PBEsol run on C40 CrSi2 finished: cell volume per atom = 12 Å3/atom; vs experiment: volume 12.02 Å³/atom (diffraction)
vdW-DF-C09 run on NaBiSe2 [R-3m] finished: cell volume per atom = 27 Å3/atom
PET-OMat-S (machine-learned potential) run on NiAl [R-3m] finished: cell volume per atom = 13 Å3/atom; vs experiment: NiAl (Pm-3m): volume 11.96 Å³/atom (diffraction)
r2SCAN+D4 run on antifluorite Li2Se [Fm-3m], at 1.5 GPa finished: cell volume per atom = 17 Å3/atom; vs experiment: Li2Se (Fm-3m) at ambient pressure: volume 18.05 Å³/atom (diffraction)
LDA run on MgKP [P4/nmm, No. 129] finished: cell volume per atom = 23 Å3/atom
r2SCAN run on rock salt CaTe [Fm-3m, No. 225] finished: cell volume per atom = 33 Å3/atom; vs experiment: volume 31.93 Å³/atom (diffraction)
PBEsol run on NaCl-type MgSe finished: cell volume per atom = 20 Å3/atom
PBE run on cubic perovskite MgKF3, at 9 GPa finished: cell volume per atom = 12 Å3/atom; vs experiment: MgKF3 (Pm-3m) at ambient pressure: volume 12.70 Å³/atom (diffraction)
PBEsol run on bcc Cr (remark: doubtful) finished: cell volume per atom = 11 Å3/atom; vs experiment: volume 11.99 Å³/atom (diffraction)
PET-OMat-S (machine-learned potential) run on hexagonal ZnSe, at 1 GPa finished: cell volume per atom = 23 Å3/atom; vs experiment: ZnSe (P63mc) at ambient pressure: volume 22.39 Å³/atom (diffraction)
PET-OMAD-S (machine-learned potential) run on PdAsSe [P213, No. 198] finished: cell volume per atom = 19 Å3/atom; vs experiment: volume 18.87 Å³/atom (diffraction)
PBEsol run on B1 ZrN finished: cell volume per atom = 12 Å3/atom; vs experiment: volume 11.99 Å³/atom (diffraction)
r2SCAN run on Sn2GeSi [P-4m2], +3.6% biaxial strain in the (001) plane finished: cell volume per atom = 29 Å3/atom
LDA run on NbP [I41md, No. 109], at 6 GPa finished: cell volume per atom = 15 Å3/atom
PBE+D3(BJ) run on BAl2As3 [P3m1, No. 156] finished: cell volume per atom = 20 Å3/atom
PBEsol run on AlAg [P3m1, No. 156] finished: cell volume per atom = 16 Å3/atom; vs experiment: AlAg (R-3m): volume 17.18 Å³/atom (diffraction)
PET-OMat-S (machine-learned potential) run on AuCu3-type YPt3 finished: cell volume per atom = 17 Å3/atom; vs experiment: volume 16.93 Å³/atom (diffraction)
PET-OMat-S (machine-learned potential) run on cubic perovskite CaCsF3 [Pm-3m, No. 221] finished: cell volume per atom = 19 Å3/atom
PBE run on zinc-blende AlP [F-43m] finished: cell volume per atom = 21 Å3/atom
PBEsol run on α-Sc finished: cell volume per atom = 24 Å3/atom; vs experiment: volume 24.97 Å³/atom (diffraction)
r2SCAN run on rock salt NbC finished: cell volume per atom = 11 Å3/atom; vs experiment: volume 11.16 Å³/atom (diffraction)
r2SCAN run on Cu3Pt [Pmmm, No. 47] finished: cell volume per atom = 13 Å3/atom
PET-OMAD-S (machine-learned potential) run on AlB2-type MgB2 finished: cell volume per atom = 9 Å3/atom; vs experiment: volume 9.68 Å³/atom (diffraction)
r2SCAN run on ScZr3 [Pm-3m, No. 221] finished: cell volume per atom = 23 Å3/atom
revPBE run on NbW [Pm-3m, No. 221] finished: cell volume per atom = 17 Å3/atom
PBEsol run on In2Ni3S2 shandite finished: cell volume per atom = 16 Å3/atom
PBEsol run on ZrPd2Si2 [I4/mmm, No. 139] finished: cell volume per atom = 16 Å3/atom
LDA run on PbHgO2 [R-3m] finished: cell volume per atom = 19 Å3/atom
r2SCAN+SOC run on TaRuAl2 [I-4m2] finished: cell volume per atom = 15 Å3/atom
PBEsol run on Bi2LaO4Cl [P4/mmm, No. 123] finished: cell volume per atom = 17 Å3/atom
PBE+D3(BJ) run on B2NP [Cm], -0.75% uniaxial strain along [010] finished: cell volume per atom = 10 Å3/atom
PBE run on α-Sn, +1% biaxial strain in the (001) plane finished: cell volume per atom = 38 Å3/atom; vs experiment: unstrained Sn (Fd-3m): volume 34.19 Å³/atom (diffraction)